crystal  symmetry  experiment  theory  result
AlScYN$_3$  P3m1  -  PBE  average electron effective mass 0.29 m_0
YTaO$_4$ (yttrium tantalate)  P$\bar{4}$m2  YTaO4 (M' monoclinic, P2/c): formation enthalpy = -2067 kJ/mol (powder, 298 K, oxide melt solution calorimetry with literature oxide enthalpies)  r2SCAN  ΔE$_f$ -3.33 eV per atom